Simulation summary

At the DFT (PBE) level, a free-standing 2D crystal of Bi$_{2}$OSe$_{2}$ shows a unit cell dimension a of 4.051 Å, an average nearest-neighbour interatomic distance of 2.608 Å and a vertical height h between the lowest and highest atoms of 12.24 Å.
Experiment gives Ag3KSe2 (C2/m) a = 16.61, b = 4.384, c = 8.759 Å (crystal structure determination, on the paper's own axes). According to DFT (r2SCAN), Ag$_{3}$KSe$_{2}$ (C2/m) (+3% biaxial strain in the (010) plane) has a unit cell dimension a of 17.03 Å, a b of 4.280 Å, a lattice parameter c of 9.139 Å, a crystallographic density D$_{x}$ of 5.736 g cm⁻³, an average nearest-neighbour interatomic distance of 2.778 Å and a shortest Ag–neighbor distance in the first coordination shell of 2.614 Å.